First-principles data

Compound & Space group & System & Method & Remark & Result & experiment \\
\hline
ordered Ta$_{1.5}$Nb$_{1.5}$P$_{2}$N & C2, monoclinic & - & DFT-PBE & - & mixing enthalpy with respect to C2 TaNbP$_{2}$ and C2 TaNbN$_{2}$ 254.3 meV/atom & - \\
cesium silver antimony chloride double perovskite & - & - & DFT-PBEsol & - & unit-cell edge length a 10.57 Å; calculated density 3.987 g/cm3; mean nearest-neighbour distance 2.859 Å; average nearest-neighbor distance around Cs (CN = 12) 3.736 Å & a = 10.701 Å (powder X-ray diffraction) \\
Ni4AgCuSnSb & I-4m2 & - & DFT-PBE & - & electronic density of states near the Fermi level (within about 0.4 eV) 0.538 states/eV per atom & - \\
Al$_{3}$CuNi$_{2}$ & P4mm, tetragonal & point defect Ga$_{Ni}$ (next to 9 Al, 1 Cu and 4 Ni), 1 out of 8 & DFT (LDA) & - & electronic density of states near the Fermi level (within about 0.4 eV) 0.321 states/eV per atom & - \\
ordered Ga$_{0.5}$Al$_{0.5}$P$_{0.5}$As$_{0.5}$ & Cm, monoclinic & - & PET-OMAD-S+D3(BJ) (machine-learned potential) & - & cell volume per atom 21 Å³ per atom & - \\
body-centered cubic lithium metal & - & - & LDA (VWN) & - & electronic density of states near the Fermi level (within about 0.4 eV) 0.499 states/eV per atom & - \\
WMo2S2Se4 & Cm & - & PET-OMAD-S+D3(BJ) (machine-learned potential) & - & Hill-averaged shear modulus G$_{H}$ 47.47 GPa; E$_{VRH}$ 117.3 GPa; Poisson's ratio (Voigt–Reuss–Hill average) 0.235 & - \\
Pt4SeS7 & - & Br substituting for S (site 1 of 3) in a sheet, 1 in 21 & DFT-PBEsol & doubtful & WF 4.9 eV & - \\